Simulation summary

Crystal; Symmetry; Case; experiment; Method; Result
ZrZnAlIn; Pmmm; -; -; optPBE-vdW; atomic volume 19 A^3/atom
trigonal KGeO₆I; P312; -; -; PBEsol+D3(BJ); static ε_r 7
Ba4SnSiTe8; Pm; -; -; optB86b-vdW; orientationally averaged effective hole mass (harmonic average) 0.324 m_0
Nb3Zn2; I4/mmm; on the lattice of Nb3Au2; -; HSE06; average DOS within approximately ±0.2 eV of the Fermi level 0.551 states/eV per atom
Ba2MgSb2; P-3m1; -; -; LDA; average DOS within approximately ±0.2 eV of the Fermi level 0.096 states/eV per atom
rhombohedral Mg₃Ba₂Ge; R3̄m; -; -; AM05; formation energy per atom -0.2 eV/atom
monoclinic Ga₂AlInPSb₃; Cm; -; -; HSE06; calculated energy gap 0.6 eV
tetragonal TiZrBa₂N₄; P4mm; -; -; TASK; calculated energy gap 1.6 eV
trigonal AlAgCo₂; P3m1; -1% uniaxial strain parallel to [11̄00]; -; PBEsol; net magnetization 0.8 μ_B/atom
trigonal Mo₃TiSi₂C₆; P3m1; -1.5% uniaxial strain parallel to [0001]; -; HSE06; atomic volume 12 A^3/atom
monoclinic Zn₄HgSeTe₄; Cm; -; -; PBEsol; electron effective mass 0.05 m_0
rhombohedral AlBN₂; R3m; at a pressure of 20 GPa; -; PET-MAD-S 1.6 (machine-learned potential); "isotropic average of the lattice thermal conductivity tensor at room temperature 117.7 W/m-K; basal-plane (⊥ c) lattice thermal conductivity at room temperature 137.0 W/m-K; κ_ph ∥ c at room temperature 78.99 W/m-K; mean phonon thermal conductivity κ_ph at room temperature, excluding phonon-isotope scattering 121.4 W/m-K"
orthorhombic ZrSi₂C₃; Imm2; +3% uniaxial strain parallel to [010]; -; vdW-DF; "energy difference ΔE with respect to the unstrained lattice 7.139 meV atom⁻¹; uniaxial stress (+ tensile, − compressive) 5.943 GPa"
monoclinic AlCuCl₄; C2; -; AlCuCl4 (Pna21): volume 25.06 Å³/atom (293 K, diffraction); r2SCAN+D3(BJ); atomic volume 24 A^3/atom
orthorhombic CuRu₄Ta₃; Pmmm; +4.5% axial strain along [001] at fixed cross-section; -; r²SCAN; "average DOS within approximately ±0.2 eV of the Fermi level 0.290 states/eV per atom; energy difference ΔE with respect to the unstrained lattice 33.08 meV atom⁻¹; uniaxial stress (+ tensile, − compressive) 14.97 GPa"
hexagonal AuV₄C₂S; P6̄m2; -; -; PBEsol+DMFT; "maximum long-time d-shell magnetic moment in the paramagnetic phase 0.197 μ_B; largest unscreened (instantaneous) d-shell local moment 1.808 μ_B; quasiparticle mass enhancement 1.218"